Task: estimate the WC result for delafossite copper gallium oxide (#166).
Answer: atomic volume 11 A^3/atom
In experiments on it, the volume is 11.32 Å³/atom (diffraction).

Q: What does PBEsol give for GaHSnSr (#156) (+3% [0001] uniaxial strain)?
A: The bulk elastic modulus is 41 GPa.

Q: What does PBEsol give for AsIn<sub>2</sub>N (#160)?
A: The density of states within about 0.2 eV of the Fermi energy is 0.195 states/eV per atom, the Fermi velocity averaged over the Fermi surface is 3.556 10⁵ m/s, the intraband plasma frequency ω<sub>p</sub> (isotropic average) is 2.117 eV, the Drude ħω_p (ab-plane component) is 2.366 eV, the c-axis Drude plasma frequency is 1.500 eV and the direction-averaged ρλ is 52.91 10⁻¹⁶ Ω m².

Task: estimate the LDA result for calcium cyanamide (#166).
Answer: calculated lowest direct bandgap 4.128 eV